Compound; Symmetry; System; measured; Method; Remark; Result
InAl5N6; P3m1; -; -; DFT-LDA; -; mean atomic volume 11.0 Å³/atom
Ti3Nb2N5; R-3m; -; -; GGA-PBE; -; electronic DOS in a window of about ±0.2 eV centered on the Fermi energy 0.406 states/eV per atom
Sr2ScNbO6; I4/m; +3% axial strain along [100] at fixed cross-section; -; GGA-PBEsol; doubtful; orientationally averaged effective hole mass (harmonic average) 2.055 m0
rhombohedral CsGeCl3; R3m; -; -; WC; -; computed smallest valence-to-conduction band gap at the same k-point 1.037 eV
PtCo3GeSi3; Pm; under biaxial strain of +1.2% in the (001) plane; -; GGA-PBE; -; "d_max from Ge to its first coordination shell 2.827 angstrom; strain perpendicular to the (001) plane -1.068 %"
Al3InN4; Cm; +1.5% uniaxial strain along [010]; -; GGA-PBEsol; doubtful; orientationally averaged effective hole mass (harmonic average) 1.341 m0
GeBi2Te4; -; nanosheet; -; HSE06@PBE; doubtful; ionization potential (IP) 4.85 eV
Sr2HfRuO6; I4/m; +2.4% uniaxial strain along [110]; -; revPBE; -; total magnetic moment per atom 0.20 μB/atom
La2ZnTi3O10; I-4m2; under biaxial strain of -0.5% in the (001) plane; -; GGA-PBE; -; strain perpendicular to the (001) plane 0.752 %
In3GaO6; R-3; -; -; SevenNet-l3i5 (machine-learned potential); -; ΔE relative to the R3 configuration 6.603 meV per atom
LaBiSc2O6; P3m1; -; -; SevenNet-l3i5 (machine-learned potential); without LO-TO splitting; highest optical phonon frequency at Γ 578 cm⁻¹
SrLaGaO4 (strontium lanthanum gallate); I4mm; under biaxial strain of -1% in the (100) plane; -; PET-MAD-S 1.6 (machine-learned potential); -; mean atomic volume 13.1 Å³/atom
Cd6Se5Te; Cm; under biaxial strain of -0.8% in the (100) plane; -; PET-MAD-S 1.6 (machine-learned potential); -; mean atomic volume 29.7 Å³/atom
CuAlI3Br; Cm; at 1.5 GPa; -; PBE+D3(BJ); -; mean atomic volume 27.5 Å³/atom
SrIn2Ag; P4/mmm; +3% uniaxial strain along [100]; -; GGA-PBEsol; -; wavenumber of the lowest-lying optical phonon at the Brillouin zone centre (negative if imaginary) 68.97 cm⁻¹
TiSiO4 (titanium orthosilicate); P2; -; -; GGA-PBE; -; E_form -2.91 eV per atom
cubic perovskite KBiO3; Pm-3m; -; a = 4.229 Å (cubic perovskite, high-pressure synthesised); GGA-PBEsol; -; "D_calc 6.550 g/cm³; average nearest-neighbor distance 2.284 angstrom; unit-cell parameter a 4.218 angstrom; mean distance between the bismuth site and the 6 closest atoms 2.109 angstrom"
In3Al3PAs5; P3m1; +3% (0001) biaxial strain, out-of-plane dimension fixed; -; DFT-LDA; doubtful: the gap is so narrow that the bands may be inverted; conduction-band effective mass 0.03 m0
Na3AgS2; Ibam; under biaxial strain of +1% in the (001) plane; -; RPBE; -; "strain energy 0.808 meV per atom; average in-plane normal stress (+ tensile, − compressive) 0.475 GPa"
La2PdNiSi4; Amm2; -; -; PET-OMat-S (machine-learned potential); -; wavenumber of the lowest-lying optical phonon at the Brillouin zone centre (negative if imaginary) 47.65 cm⁻¹
MoCoSi4; R-3m; -; -; GGA-PBE; -; electronic DOS in a window of about ±0.2 eV centered on the Fermi energy 0.423 states/eV per atom
Ag2BrI; C2/m; -; -; GFN1-xTB (tight binding); -; orientationally averaged effective hole mass (harmonic average) 0.495 m0
MgHfO3 (magnesium hafnate); R3m; -; -; GGA-PBE; -; "orientationally averaged effective hole mass (harmonic average) 1.732 m0; second-order elastic constant C11 212.5 GPa; second-order elastic constant C12 107.8 GPa; second-order elastic constant C13 64.18 GPa; second-order elastic constant C33 179.5 GPa"
Hf2P; P-62m; lattice parameters set to Ti2P values; -; RPBE; -; electronic DOS in a window of about ±0.2 eV centered on the Fermi energy 0.520 states/eV per atom
SrHfS3; P3m1; -; -; r²SCAN; -; conduction-band effective mass 0.86 m0
Nb6CoCu; Pm-3; -; -; r²SCAN; -; electronic DOS in a window of about ±0.2 eV centered on the Fermi energy 0.857 states/eV per atom
CaFeOS; Cmc21; at 8 GPa; -; GGA-PBE; -; largest atomic spin magnetic moment 2.775 μB
S (elemental sulfur); P3_121; under biaxial strain of +2.25% in the (0001) plane; unstrained S (Fddd): volume 25.76 Å³/atom (298 K, diffraction); r2SCAN+D4; -; mean atomic volume 26.3 Å³/atom
MoTe2; -; sheet; -; GGA-PBEsol; without LO-TO splitting; highest optical phonon frequency at Γ 295 cm⁻¹
Co11Zn6B6; Pmmm; -; -; GGA-PBE; -; total magnetic moment per atom 0.00 μB/atom
InTe; -; sheet; -; GGA-PBE; -; "average nearest-neighbor distance 2.859 angstrom; height difference Δz between the highest and lowest atoms 3.753 angstrom; unit-cell parameter a 4.388 angstrom; b 11.49 angstrom; mean distance between the tellurium site and the 3 closest atoms 2.904 angstrom"
Mo4S4Se3Te; Pm; -; -; HSE06@PBE; -; computed smallest valence-to-conduction band gap at the same k-point 1.592 eV